formula; symmetry; system; functional; remark; result; experimental value
L10-ordered MnGa; -; -; PET-OMat-S (machine-learned potential); -; formation enthalpy -0.1 eV/atom; -
Cs₂AgTiF₆; Fm3̄m, cubic; -; PBE; doubtful; "electronic DOS in a window of about ±0.4 eV centered on the Fermi energy 0.421 states/eV per atom; spin polarization around the Fermi energy 90.82 %"; -
ScGa₃O₆; R3, rhombohedral; -; PBE; -; m_e* 0.31 m_e; -
NbWMo₂O₈; P1, triclinic; -; PBE+D3(BJ); -; mean separation ⟨d⟩ between niobium and its 6 closest neighbors 2.069 Å; -
Ba₂TiNbO₆; P4/mmm, tetragonal; -; SevenNet-0 (machine-learned potential); -; average volume per atom 14 Å³ per atom; -
Cd₂ZnSeTe₂; P3m1, trigonal; S substituting for Se, 1 in 4; PBEsol; -; "calculated largest energy gap near the Fermi level 0.307 eV; calculated energy of the lowest unoccupied state relative to the highest occupied state 0.307 eV"; -
ordered Hf₀.₅Zr₀.₅O₂; Pc, monoclinic; -; SevenNet-l3i5 (machine-learned potential); -; formation enthalpy -3.4 eV/atom; -
AlIn2GaN4; P-42m; -; GFN1-xTB (tight binding); -; "shear modulus (VRH average) 37.66 GPa; Young's modulus E in the Hill approximation 98.65 GPa; energy of mixing ΔE_mix (reference states: AlIn₃N₄ and AlGa₃N₄, both in space group P4̄3m) -42.36 meV atom⁻¹; Poisson's ratio (Hill) 0.310; empirical-model Hv 5.686 GPa; isotropic aggregate V_P 5.027 km s⁻¹"; -
(001)-oriented FeB surface; Cmcm, orthorhombic; 7.4 Å film; r2SCAN; -; "electronic DOS in a window of about ±0.2 eV centered on the Fermi energy 0.513 states/eV per atom; spin polarization around the Fermi energy -49.83 %; maximum spin magnetic moment on a single atom 2.101 Bohr magnetons"; -
Zn₃Ti₂Ge₃; C2/m, monoclinic; -; PBEsol; -; formation enthalpy -0.3 eV/atom; -
GeSb2Te4; R3m; I substituting for Te (next to 3 Ge and 3 Sb), 25% I; rVV10; -; calculated energy of the lowest unoccupied state relative to the highest occupied state 0.000 eV; -
(010)-oriented TiGe₂ surface; Immm, orthorhombic; 7.0 Å film; r2SCAN; doubtful: it includes the strain energy of another functional's geometry; surface formation energy 1.5 J m-2; -
ZnCd₃Te₃Se; R3m, rhombohedral; -; PET-OMat-S (machine-learned potential); -; average volume per atom 33 Å³ per atom; -
InAlAsSb; R3m; Si substituting for As, 25% Si; PBEsol; -; electronic DOS in a window of about ±0.4 eV centered on the Fermi energy 0.446 states/eV per atom; -
delafossite CuScO₂; R3̄m, rhombohedral; -; PBEsol; -; average volume per atom 13 Å³ per atom; volume 12.75 Å³/atom (diffraction)
ordered Ti₀.₅Zr₀.₅N; R3̄m, rhombohedral; neutral N vacancy defect, 28-atom cell, from the pure elements; MACE-MPA-0 (machine-learned potential); -; E_f 2.7 eV; -
ordered Mg₀.₅Zn₀.₅Se; R3̄m, rhombohedral; -; r2SCAN; -; "calculated largest energy gap near the Fermi level 0.907 eV; calculated energy of the lowest unoccupied state relative to the highest occupied state 0.907 eV"; -
ZnTiIr₂; Fm3̄m, cubic; W substituting for Ti, 25% W; PBE; doubtful; electronic DOS in a window of about ±0.4 eV centered on the Fermi energy 0.588 states/eV per atom; -
quartz (SiO₂); P3₁21, trigonal; neutral interstitial Li, 27-atom cell, Si-rich; PBEsol; doubtful: it includes the strain energy of another functional's geometry; E_f 1.1 eV; -
Si5GeN8; Pm; -; HSE06; doubtful: it includes the strain energy of another functional's geometry; energy of mixing ΔE_mix (reference states: Si₃N₄ and Ge₃N₄, both in space group P63/m) 10.83 meV atom⁻¹; -
SiAl7; P4/mmm; neutral Al vacancy (site 1 of 3), 32-atom cell, Si-rich; PET-MAD-S 1.6 (machine-learned potential); -; E_f 0.7 eV; -
TiSi; Cmmm, orthorhombic; Ge substituting for Si, 12.5% Ge; PBEsol; -; electronic DOS in a window of about ±0.4 eV centered on the Fermi energy 0.601 states/eV per atom; -
Cd₂HgZn₂Te₅; Cm, monoclinic; -; r2SCAN; -; "ρ 6.109 g/cc; mean nearest-neighbor separation 2.717 Å; a 23.53 Å; b lattice parameter 4.502 Å; lattice parameter c 6.363 Å; β (conventional cell) 105.6 deg"; -
(112̄0)-oriented GaAl₂P₂As surface; P3m1, trigonal; 3.9 Å film; r2SCAN; -; calculated minimum direct band gap 2.493 eV; -